SevenNet-l3i5 (machine-learned potential) predicts that rock-salt zirconium carbide (Fm-3m) has a G_Hill of 149.8 GPa, a modulus of elasticity (Hill average) of 367.5 GPa, an elastic constant C11 of 457.8 GPa, an elastic constant C12 of 106.8 GPa, an elastic constant C44 of 134.8 GPa and a polycrystalline Poisson's ratio ν (Hill average) of 0.226. As measured, it has a shear modulus of 170 GPa (cubic, 293 K, polycrystal average from single-crystal data), a Young's modulus of 406.7 GPa (cubic, ceramic, ASTM E1876 dynamic Young's modulus measurement), a C11 of 470 GPa (roughly, at room temperature, from phonon dispersion curves), a C12 of 98.7 GPa (cubic, single crystal, 298 K), a C44 of 159.3 GPa (single crystal, 298 K, carbon-deficient, ZrC0.89 to ZrC0.94) and a Poisson's ratio of 0.192.
SevenNet-l3i5 (machine-learned potential) gives hexagonal SnGaFe6 (P-6m2) a G_Hill of 43.69 GPa, a modulus of elasticity (Hill average) of 117.9 GPa, an elastic constant C11 of 189.8 GPa, an elastic constant C12 of 112.7 GPa, an elastic constant C13 of 87.76 GPa and an elastic constant C33 of 216.2 GPa.
PET-MAD-S 1.6+D3(BJ) (machine-learned potential) gives wurtzite HgTe (P63mc) (on the lattice of CdTe) a G_Hill of 12.96 GPa, a modulus of elasticity (Hill average) of 35.43 GPa, an elastic constant C11 of 63.20 GPa, an elastic constant C12 of 39.09 GPa, an elastic constant C13 of 29.53 GPa and an elastic constant C33 of 78.20 GPa. When unstrained HgTe (F-43m) is measured, the shear modulus is 14.7 GPa and the Young's modulus is 39.4 GPa (290 K, Hill average from single-crystal stiffnesses).
PBEsol predicts that tetragonal ScSi2TaO8 (I-4m2) has a G_Hill of 111.0 GPa, a modulus of elasticity (Hill average) of 287.3 GPa, an elastic constant C11 of 423.6 GPa, an elastic constant C12 of 80.87 GPa and an elastic constant C13 of 153.5 GPa.
MACE-MPA-0 (machine-learned potential) gives orthorhombic PZT 50/50 (Pmm2) (Pmm2 starting configuration) (remark: doubtful: the cell is unstable against strain in DFT) a G_Hill of 24.03 GPa, a modulus of elasticity (Hill average) of 64.03 GPa, a polycrystalline Poisson's ratio ν (Hill average) of 0.332, an aggregate compressional wave velocity VP of 3.614 km s⁻¹, a polycrystalline transverse sound velocity of 1.812 km s⁻¹ and a Debye temperature from elastic constants of 246.8 K. As measured, PbZr0.5Ti0.5O3 (alloy) has a shear modulus of 30 GPa (ceramic, sample possibly porous).
PET-OMat-S (machine-learned potential) predicts that trigonal Sn6PdAgAu4 (P3m1) has a G_Hill of 15.81 GPa, a modulus of elasticity (Hill average) of 44.04 GPa, an elastic constant C11 of 81.13 GPa, an elastic constant C12 of 65.34 GPa, an elastic constant C13 of 52.07 GPa and an elastic constant C33 of 119.9 GPa.
MACE-MPA-0 (machine-learned potential) predicts that monoclinic WNbTiN3 (Pm) has a G_Hill of 146.8 GPa, a modulus of elasticity (Hill average) of 386.0 GPa, a polycrystalline Poisson's ratio ν (Hill average) of 0.315, an aggregate compressional wave velocity VP of 7.370 km s⁻¹, a polycrystalline transverse sound velocity of 3.832 km s⁻¹ and a Debye temperature from elastic constants of 589.7 K.
PET-OMat-S (machine-learned potential) predicts that Li2Pt (P6/mmm) (on the lattice of Li2Zn) has a G_Hill of 19.05 GPa, a modulus of elasticity (Hill average) of 50.01 GPa, an elastic constant C11 of 61.39 GPa, an elastic constant C12 of 22.78 GPa, an elastic constant C13 of 17.46 GPa and an elastic constant C33 of 208.7 GPa.
SevenNet-l3i5+D3(BJ) (machine-learned potential) predicts that Ag2GaAlS4 (Aem2) has a G_Hill of 13.73 GPa, a modulus of elasticity (Hill average) of 38.54 GPa, a highest zone-center phonon frequency of the computed cell of 469.4 cm^-1 and a total energy with respect to the I-4-ordered phase of 64.74 meV/atom.
PBEsol gives rock-salt indium nitride (Fm-3m) a G_Hill of 104.9 GPa, a modulus of elasticity (Hill average) of 263.3 GPa, an elastic constant C11 of 287.9 GPa, an elastic constant C12 of 124.8 GPa, an elastic constant C44 of 124.1 GPa and a polycrystalline Poisson's ratio ν (Hill average) of 0.255.
SevenNet-0 (machine-learned potential) gives SrNiMnAs2 (I-4m2) a G_Hill of 22.59 GPa, a modulus of elasticity (Hill average) of 59.32 GPa, an elastic constant C11 of 97.39 GPa, an elastic constant C12 of 34.07 GPa, an elastic constant C13 of 42.63 GPa and an elastic constant C33 of 56.55 GPa.
MACE-MPA-0 (machine-learned potential) predicts that tetragonal magnesium chloride (I-42d) has a G_Hill of 3.57 GPa, a modulus of elasticity (Hill average) of 8.88 GPa, an elastic constant C11 of 9.35 GPa, an elastic constant C12 of 1.83 GPa, an elastic constant C13 of 5.03 GPa and an elastic constant C33 of 11.86 GPa.
PET-OMAD-S (machine-learned potential) gives ScYN2 (C2) a G_Hill of 132.4 GPa and a modulus of elasticity (Hill average) of 316.2 GPa.
LDA predicts that Ba2ZrSnO6 (P4/mmm) has a G_Hill of 105.6 GPa, a modulus of elasticity (Hill average) of 261.6 GPa, an elastic constant C11 of 329.5 GPa, an elastic constant C12 of 85.80 GPa and an elastic constant C13 of 83.95 GPa.
PBEsol predicts that rock-salt cadmium oxide has a G_Hill of 47.65 GPa, a modulus of elasticity (Hill average) of 128.7 GPa, a polycrystalline transverse sound velocity of 2.410 km s⁻¹, a Debye temperature from elastic constants of 343.2 K, an elastic constant C11 of 210.7 GPa and an elastic constant C12 of 113.9 GPa. In the lab, it shows a Debye temperature of 255 K (NaCl structure, diffraction, neutral-atom scattering factors, X-ray Debye-Waller factors).
MACE-MPA-0 (machine-learned potential) gives LaGa5Al2O12 (R3) a G_Hill of 73.28 GPa, a modulus of elasticity (Hill average) of 194.0 GPa, an elastic constant C11 of 324.1 GPa, an elastic constant C12 of 158.7 GPa, an elastic constant C13 of 102.2 GPa and an elastic constant C33 of 291.6 GPa.
MACE-MPA-0 (machine-learned potential) predicts that HfTa3C2P2 (P3m1) has a G_Hill of 96.61 GPa, a modulus of elasticity (Hill average) of 254.0 GPa, an elastic constant C11 of 351.1 GPa, an elastic constant C12 of 141.7 GPa, an elastic constant C13 of 175.2 GPa and an elastic constant C33 of 375.2 GPa.
GFN1-xTB (tight binding) predicts that ZB gallium arsenide has a G_Hill of 29.76 GPa, a modulus of elasticity (Hill average) of 75.79 GPa, an elastic constant C11 of 83.78 GPa, an elastic constant C12 of 41.77 GPa and an elastic constant C44 of 37.58 GPa. In the lab, it shows a shear modulus of 46.6 GPa, a Young's modulus of 117 GPa, a C11 of 119 GPa (cubic, 298 K), a C12 of 53.8 GPa (cubic, single crystal) and a C44 of 59.4 GPa (zinc blende, 300 K).
LDA gives cubic cesium lead bromide (Pm-3m) a G_Hill of 9.99 GPa, a modulus of elasticity (Hill average) of 26.48 GPa, an elastic constant C11 of 61.36 GPa, an elastic constant C12 of 7.18 GPa and an elastic constant C44 of 4.34 GPa. In the lab, it shows a C44 of 2.45 GPa (at 420 K, by inelastic neutron scattering, on a single crystal). In the lab, CsPbBr3 (Pnma) shows a Young's modulus of 15.8 GPa.
PET-OMat-S (machine-learned potential) gives orthorhombic Ta2AsP (Imm2) a G_Hill of 105.4 GPa, a modulus of elasticity (Hill average) of 266.9 GPa, a polycrystalline Poisson's ratio ν (Hill average) of 0.266, an aggregate compressional wave velocity VP of 5.339 km s⁻¹, a polycrystalline transverse sound velocity of 3.014 km s⁻¹ and a Debye temperature from elastic constants of 390.2 K.
MACE-MPA-0 (machine-learned potential) gives cubic Ga3Mg (Pm-3m) (cell parameters taken from LuGa3) a G_Hill of 10.94 GPa, a modulus of elasticity (Hill average) of 30.47 GPa, an elastic constant C11 of 61.53 GPa, an elastic constant C12 of 40.31 GPa, an elastic constant C44 of 11.16 GPa and a polycrystalline Poisson's ratio ν (Hill average) of 0.393.
PBEsol gives orthorhombic GaInAsP (Pmm2) a G_Hill of 36.44 GPa, a modulus of elasticity (Hill average) of 92.66 GPa, a polycrystalline Poisson's ratio ν (Hill average) of 0.271, an empirical Vickers hardness estimate of 5.503 GPa and an aggregate compressional wave velocity VP of 4.803 km s⁻¹.
PET-OMat-S (machine-learned potential) gives rhombohedral GaAuTe2 (R-3m) a G_Hill of 24.82 GPa, a modulus of elasticity (Hill average) of 64.83 GPa, an elastic constant C11 of 87.75 GPa, an elastic constant C12 of 35.76 GPa, an elastic constant C13 of 44.10 GPa and an elastic constant C33 of 77.08 GPa.
PET-OMAD-S+D3(BJ) (machine-learned potential) predicts that tetragonal AlGaN2 (P-4m2) has a G_Hill of 106.5 GPa, a modulus of elasticity (Hill average) of 270.4 GPa, an elastic constant C11 of 368.9 GPa, an elastic constant C12 of 64.42 GPa, an elastic constant C13 of 154.9 GPa and an elastic constant C33 of 272.3 GPa.